DFT results

Formula, Space group, Case, Theory, Remark, Result, measured
tetragonal ZrBaO₃, I4/mcm, -, PBEsol, doubtful, harmonic mean of the directional hole effective masses 4.763 m₀, -
Ru2PtAl3, P4/mmm, -, SevenNet-l3i5 (machine-learned potential), -, atomic volume 13.8 Å3/atom, -
monoclinic W₂V, P2₁/m, -, RPA@r2SCAN, -, ΔH_f -0.05 eV atom⁻¹, -
monoclinic Sn₂Ge₂SeTe₃, Pm, uniaxial [010] strain of +0.8%, HSE06, -, calculated band gap E_g 0.70 eV, -
GaAl3NAs3, P3m1, -, M06, -, calculated band gap E_g 0.86 eV, -
monoclinic PbZrSr₂O₆, C2/m, -, HSE06, -, unit-cell edge length a 10.11 Å; cell parameter along the b axis 5.861 Å; unit-cell parameter c 5.872 Å; density 6.676 g/cm^3; avg. NN distance r_NN 2.172 Å, -
tetragonal SrO₃, P4̄2₁m, -, MACE-MPA-0 (machine-learned potential), -, atomic volume 13.4 Å3/atom, -
Sn2Ge3Se2Te3, Imm2, +1.5% uniaxial strain along [001], HSE06, -, calculated band gap E_g 0.17 eV, -
orthorhombic InZnEu, Imm2, "(001) in-plane biaxial strain of +1.6%, no out-of-plane cell relaxation", r2SCAN, -, total magnetic moment per atom 2.39 Bohr magnetons per atom, "unstrained InZnEu (alloy, Imma): saturation moment per atom = 2.333 μB (in a saturating field, 5 K, magnetisation)"
tetragonal ScFeBi₂O₆, P4/mmm, in the unit cell of Bi₂FeAlO₆, AM05, -, "near-Fermi-level density of states (DOS, window half-width ≈ 0.2 eV) 0.418 states/eV per atom; spin polarisation near the Fermi level -77.98 %; largest on-site spin moment 1.213 Bohr magnetons", -
Rb2MnBr4, Fmmm, +2% uniaxial strain along [001], optPBE-vdW, -, calculated band gap E_g 2.12 eV, -
C2H6Cd, P21/c, -, M08-SO, -, calculated band gap E_g 6.82 eV, -
hexagonal InZnCe, P6₃/mmc, -, HISS, -, "near-Fermi-level density of states (DOS, window half-width ≈ 0.2 eV) 0.488 states/eV per atom; spin polarisation near the Fermi level 31.98 %; largest on-site spin moment 1.121 Bohr magnetons", -
orthorhombic PbSiGe₂, Pmm2, ε_biax = -0.75% in the (001) plane, LDA, -, "near-Fermi-level density of states (DOS, window half-width ≈ 0.2 eV) 0.127 states/eV per atom", -
cubic TiScCaBaO₆, F4̄3m, -, HSE06, -, calculated band gap E_g 0.00 eV, -
trigonal W₃S₂Se₂Te₂, P3m1, -, HSE12s, doubtful: the gap is so narrow that the bands may be crossed or inverted, calculated band gap E_g 0.10 eV, -
triclinic AuCdF₅, P1̄, in the unit cell of CaAuF₅, HSE06, -, bulk modulus 15 GPa, -
CaCePd2As2, Pmma, -, PBEsol, -, total magnetic moment per atom 0.02 Bohr magnetons per atom, -
trigonal Sn₂TiGa₃N₂, P3m1, in the unit cell of Sc₃TiSn₂N₂, rev-vdW-DF2, -, "near-Fermi-level density of states (DOS, window half-width ≈ 0.2 eV) 0.347 states/eV per atom", -
monoclinic C₈H₄N₂O₂, P2₁/c, -, rVV10, -, m_e* 2.75 m₀, -
tetragonal Pt₄FeMn₃, P4/mmm, -, OFR2, not the ground state, total magnetic moment per atom 2.10 Bohr magnetons per atom, -
pyrite-type GeN₂, Pa3̄, uniaxial [111] strain of -2%, r2SCAN, -, strong-absorption onset (α = 10 μm⁻¹) 4.130 eV; reflectance at 589 nm 19.98 %; refractive index at 589 nm 2.617; optical extinction coefficient at a wavelength of 589 nm 0.000; refractive index at 193 nm 3.341; optical extinction coefficient at a wavelength of 193 nm 1.317, -
rhombohedral TlAgO₂, R3̄m, ε_biax = +3.6% in the (112̄0) plane, LDA, -, atomic volume 16.4 Å3/atom, -
orthorhombic MnTe₂, Cmce, -, LDA, -, reflectance at 589 nm 46.43 %; refractive index at 589 nm 3.103; optical extinction coefficient at a wavelength of 589 nm 2.517; refractive index at 193 nm 1.781; optical extinction coefficient at a wavelength of 193 nm 1.653, -
Sc6AsP2Sb3, C2/m, -0.5% biaxial strain in the (010) plane, r2SCAN, -, "near-Fermi-level density of states (DOS, window half-width ≈ 0.4 eV) 0.194 states/eV per atom; strain-induced change in total energy 0.598 meV per atom; average of the two in-plane principal stresses (tension taken as positive) -0.841 GPa", -
tetragonal HoAgRb₂F₆, P4/mcc, -, mBEEF, -, largest on-site spin moment 3.815 Bohr magnetons, -
tetragonal Cu₂RhTi, I4/mmm, uniaxial [100] strain of +3%, BLYP, -, "near-Fermi-level density of states (DOS, window half-width ≈ 0.2 eV) 0.499 states/eV per atom; ⟨v_F⟩ 3.406 10⁵ m/s; strain-induced change in total energy 3.730 meV per atom; tension-positive uniaxial stress 2.930 GPa", -
wurtzite CdTe, P63mc, +3% shear strain between [0001] and [11-20], r2SCANh, -, calculated lowest direct bandgap 1.654 eV, "CdTe (P63mc): band gap = 1.47 eV (film, UV-Vis absorption)"
tetragonal Pt₂Mo₂TiTa₃, I4mm, -, PBEsol, -, atomic volume 16.1 Å3/atom, -
monoclinic Co₆Rh₃NiRu₄, Pm, -, PBEsol, -, ΔH_f 0.12 eV atom⁻¹, -
MgCdZnHgS4, Pmm2, -, PBEsol, without LO-TO splitting, top zone-centre optical mode 364 cm⁻¹, -
ZrGeO4, P21/c, -, SCAN, -, harmonic mean of the directional hole effective masses 1.936 m₀, -